ordered Pb$_4$CdS$_{2.5}$Te$_{2.5}$ (Cm), -1% axial strain in the [100] direction by PBE -> mean electron mass 0.26 m_e
scandium tantalate (I$\bar{4}$m2) by MACE-MPA-0+D3(BJ) (machine-learned potential) (remark: without LO-TO splitting) -> top optical phonon 651 cm-1
SZO (Pnma) by MACE-MPA-0 (machine-learned potential) -> bulk modulus 148 GPa; vs measured: bulk modulus 157 GPa (powder, quoted from McKnight et al. and Knight and Bull)
La2WO6 (Ccce) by PBEsol -> energy of formation -3.08 eV/atom; vs measured: La2WO6 (phase not stated): formation enthalpy -3.233 eV/atom
Mo$_2$Fe (Fmmm), +2% axial strain in the [001] direction by PBE -> volume 14.6 Å³/atom
Ge$_3$Si$_2$C$_3$ (Pm), +2.4% (100) biaxial strain, out-of-plane dimension fixed by MACE-MPA-0 (machine-learned potential) -> energy relative to the unstrained cell 13.39 meV/atom, mean in-plane stress, positive in tension 5.934 GPa
ordered Si$_{0.5}$Ge$_{0.25}$Sn$_{0.25}$ (P3m1) by PBE -> lattice constant a 4.120 Å, lattice constant c 13.55 Å, density 4.126 g/cm³, mean distance to the nearest neighbour 2.457 Å, shortest distance from Si to its first shell of neighbours 2.381 Å, longest distance from Si to its first shell of neighbours 2.567 Å
ordered W$_{0.5}$Mo$_{0.5}$S$_2$ (P$\bar{6}$m2), +2.4% (0001) biaxial strain, out-of-plane dimension fixed by LDA (VWN) -> hole mass (harmonic mean over directions) 0.606 m_e
VTiO$_3$ (Pm$\bar{3}$m), at 4 GPa by PBEsol -> lattice constant a 3.769 Å, density 4.553 g/cm³, mean distance to the nearest neighbour 2.041 Å, mean distance from the V site to its 12 nearest neighbours 2.665 Å
LaScS$_3$ (Pnma), -2.25% (010) biaxial strain by PBEsol -> lattice constant a 6.997 Å, lattice constant b 9.695 Å, lattice constant c 6.312 Å, density 4.344 g/cm³, mean distance to the nearest neighbour 2.568 Å, shortest distance from La to its first shell of neighbours 2.815 Å
Al$_8$N$_5$P$_3$ (P3m1) by PET-OMat-S (machine-learned potential) -> energy of formation -0.87 eV/atom
ordered In$_{0.6}$Al$_{0.4}$As$_{0.6}$Sb$_{0.4}$ (R3m) by PET-OMat-S (machine-learned potential) (remark: without LO-TO splitting) -> top optical phonon 341 cm-1
zincblende magnesium selenide by SevenNet-0 (machine-learned potential) -> volume 27.0 Å³/atom
α-quartz germania by HSE06 -> computed smallest direct gap 5.404 eV; vs measured: band gap 6.6 eV (hexagonal, quartz type)
Ga$_2$Te$_2$S, ultrathin sheet by PBE -> mean distance to the nearest neighbour 2.718 Å, height between the outermost atoms 6.390 Å, lattice constant a 3.813 Å, mean distance from the Ga site to its 6 nearest neighbours 2.720 Å
NaO3F (P213) by revPBE -> hole mass (harmonic mean over directions) 5.535 m_e
H$_2$HfTeO$_6$ (R$\bar{3}$) by mBJ -> computed band gap 4.49 eV
platinum diselenide, ultrathin sheet, isotropic in-plane strain of +1% by RPBE -> ionization energy 5.61 eV
ordered AlSe$_{0.5}$S$_{0.5}$ (P6$_3$mc) by PET-MAD-S 1.6+D3(BJ) (machine-learned potential) -> shear modulus (Hill average) 19.10 GPa, Young's modulus (Hill average) 48.16 GPa, elastic constant C11 108.8 GPa, elastic constant C12 30.71 GPa, elastic constant C13 10.60 GPa, elastic constant C33 34.44 GPa
ErCuNiSi2 (I-4m2) by PBE -> energy of formation -0.68 eV/atom
ordered W$_{0.25}$Mo$_{0.75}$Te$_2$ (Pm), +3% (001) biaxial strain by PBE+D3(BJ) -> computed band gap 0.00 eV
ordered In$_{0.5}$Ga$_{0.5}$As (P3m1), -0.5% (0001) biaxial strain by PBEsol -> energy relative to the unstrained cell 0.522 meV/atom, mean in-plane stress, positive in tension -0.659 GPa
CaTaO$_3$ (Pm$\bar{3}$m), in the SrTaO$_3$ lattice by PBEsol -> density of states within about 0.2 eV of the Fermi level 0.238 states/eV per atom, shear modulus (Hill average) 58.44 GPa, Young's modulus (Hill average) 158.2 GPa, elastic constant C11 384.7 GPa, elastic constant C12 77.78 GPa, elastic constant C44 26.49 GPa
zircon-type thorium germanate, -2% axial strain in the [100] direction by r²SCAN+rVV10 -> volume 14.1 Å³/atom; vs measured: unstrained ThGeO4 (I41/amd): volume 14.24 Å³/atom (diffraction)